Calculated properties

At the HSE06 level, Al₄C₄Si [#62] shows a theoretical lowest direct bandgap of 2.06 eV. In the lab, Al4C4Si (hexagonal wurtzite-type Al4C4Si, P63mc) shows a smallest direct gap of 3.2 eV (phase modulated spectroscopic ellipsometry).
At the HSE06 level, Tl2CdTiTe4 [I-42m] shows a theoretical lowest direct bandgap of 1.64 eV and a theoretical energy gap including spin-orbit interaction of 1.15 eV.
At the HSE06 level, Mg₄SSe₃ [#65] shows a theoretical lowest direct bandgap of 2.79 eV and a theoretical energy gap including spin-orbit interaction of 2.60 eV.
At the HSEsol level, Ag2AlBO4 [I-4] shows a theoretical lowest direct bandgap of 2.80 eV, a volumetric mass density of 6.22 g/cm^3 and an E_compound − E_competing phases of 70 meV/atom.
At the HSE06 level, MgIn₂Se₄ (magnesium indium selenide) [#82] shows a theoretical lowest direct bandgap of 2.30 eV and a theoretical energy gap including spin-orbit interaction of 2.16 eV.
At the r2SCAN level, Cs₂F₃O₃Tc [#160] shows a theoretical lowest direct bandgap of 3.53 eV.
At the HSE06 level, Br₁₀Hg₃Ti₃Zr₂ [#8] shows a theoretical lowest direct bandgap of 1.08 eV and a theoretical energy gap including spin-orbit interaction of 1.01 eV.
At the HSE06 level, O₃SbSc [#160] shows a theoretical lowest direct bandgap of 4.80 eV, a theoretical energy gap including spin-orbit interaction of 4.71 eV, a volumetric mass density of 4.82 g/cm^3 and an E_compound − E_competing phases of 69 meV/atom.
According to r2SCAN+rVV10, CsH₂S₃ [#1] has a theoretical lowest direct bandgap of 2.42 eV.
At the HSE06 level, MgO₆Sr₂Te [#148] shows a theoretical lowest direct bandgap of 4.64 eV and a theoretical energy gap including spin-orbit interaction of 4.61 eV.
At the HSE06 level, Ge₂Nd₆PbS₁₄ [#143] (remark: 4f levels left out) shows a theoretical lowest direct bandgap of 2.21 eV and a theoretical energy gap including spin-orbit interaction of 1.85 eV.
According to HSE06, BaCa₂O₆ [#2] has a theoretical lowest direct bandgap of 5.01 eV and a theoretical energy gap including spin-orbit interaction of 4.98 eV.
At the HSE06 level, BaC₂N₆Th₂ [#166] shows a theoretical lowest direct bandgap of 3.21 eV and a theoretical energy gap including spin-orbit interaction of 2.91 eV.
At the HSE06 level, Y2MgBe2Si2O10 [P21] shows a theoretical lowest direct bandgap of 6.38 eV.
At the HSE06 level, Y₂S₃ (yttrium sesquisulfide) [#167] shows a theoretical lowest direct bandgap of 3.70 eV. Experimentally, Y2S3 (monoclinic, P21/m) has a band gap of 2.58 eV.
At the HSE06 level, BiCuOTe (bismuth copper oxytelluride) [#129] shows a theoretical lowest direct bandgap of 0.77 eV, a theoretical energy gap including spin-orbit interaction of 0.25 eV, a volumetric mass density of 8.88 g/cm^3 and an E_compound − E_competing phases of 7 meV/atom. Experiment gives it a band gap of 0.4 eV (approximate value).
At the HSE06 level, Li₄O₆TeZn [#15] shows a theoretical lowest direct bandgap of 5.01 eV, a volumetric mass density of 4.70 g/cm^3 and an E_compound − E_competing phases of -6 meV/atom.
At the HSE06+D3 level, AsRb₂Se₂ [#14] shows a theoretical lowest direct bandgap of 2.65 eV, a theoretical energy gap including spin-orbit interaction of 2.62 eV, a volumetric mass density of 3.87 g/cm^3 and an E_compound − E_competing phases of 32 meV/atom.
According to r2SCAN, LiScTe₂ [#227] has a theoretical lowest direct bandgap of 0.81 eV.
At the HSE06 level, Ge₂MoO₆ [#12] shows a theoretical lowest direct bandgap of 1.85 eV.
According to HSE06, ErVO4 [I41/a] (remark: 4f levels left out) has a theoretical lowest direct bandgap of 4.27 eV and a theoretical energy gap including spin-orbit interaction of 4.26 eV.
According to HSE06, Ca₅O₁₅Sb₄ [#165] has a theoretical lowest direct bandgap of 3.18 eV, a volumetric mass density of 5.20 g/cm^3 and an E_compound − E_competing phases of 83 meV/atom.
According to r2SCAN, Sr3SbBr3 [P21/m] has a theoretical lowest direct bandgap of 1.65 eV.
At the HSE06 level, MgO₂Zn [#166] shows a theoretical lowest direct bandgap of 4.83 eV, a volumetric mass density of 5.31 g/cm^3 and an E_compound − E_competing phases of 64 meV/atom. In the lab, MgO2Zn (alloy, P63mc) shows a band gap of 4.5 eV (film).